* CdAg2SiSe4 (space group I-42m): r²SCAN and r²SCAN+rVV10 refractive indices for light polarised (across c) 2.680, refractive indices for light polarised (along c) 2.698
* Mg2HgCdSe4 (space group I-42m): r²SCAN and r²SCAN+rVV10 refractive indices for light polarised (across c) 2.431, refractive indices for light polarised (along c) 2.392
* strontium bismuth vanadium oxide Sr2BiVO6 (space group Cmc21): r²SCAN refractive indices for light polarised (along a) 1.852, refractive indices for light polarised (along b) 1.854, refractive indices for light polarised (along c) 2.011
* KHg2SO3Cl3 (space group Cmc21): r²SCAN refractive indices for light polarised (along a) 1.763, refractive indices for light polarised (along b) 1.866, refractive indices for light polarised (along c) 1.803
* FeSi4P4 (space group P1): r²SCAN refractive indices for light polarised (at θ = 44° from z and φ = −12° from x) 3.749, refractive indices for light polarised (at θ = 89° from z and φ = −102° from x) 3.799, refractive indices for light polarised (at θ = 46° from z and φ = 167° from x) 3.933
* ordered Ga0.75Al0.25N (space group Pm): r²SCAN refractive indices for light polarised (at θ = 4° from z and φ = 0° from x) 2.239, refractive indices for light polarised (along b) 2.242, refractive indices for light polarised (at θ = 86° from z and φ = 180° from x) 2.272
* orthorhombic Ga2Se3: r²SCAN refractive indices for light polarised (along a) 2.648, refractive indices for light polarised (along b) 2.653, refractive indices for light polarised (along c) 2.618 [measured: Ga2Se3 (F-43m): refractive index 2.7 (Wemple-DiDomenico fit to the index from reflectance below the gap)]
* calcium yttrium tin oxide CaY2SnO6 (space group R3): r²SCAN refractive indices for light polarised (across c) 1.955, refractive indices for light polarised (along c) 1.904
* Al4CdP4Se (space group R3m): r²SCAN refractive indices for light polarised (across c) 2.661, refractive indices for light polarised (along c) 2.730
* barium bismuth oxide Ba4Bi2O (space group I4mm): r²SCAN refractive indices for light polarised (across c) 3.007, refractive indices for light polarised (along c) 2.902
* cadmium zinc telluride Cd2ZnTe3 (space group Cc): r²SCAN refractive indices for light polarised (at θ = 28° from z and φ = 180° from x) 2.756, refractive indices for light polarised (at θ = 62° from z and φ = 0° from x) 2.769, refractive indices for light polarised (along b) 2.770
* Al2MgGeN4 (space group I-42m): r²SCAN refractive indices for light polarised (across c) 2.102, refractive indices for light polarised (along c) 2.151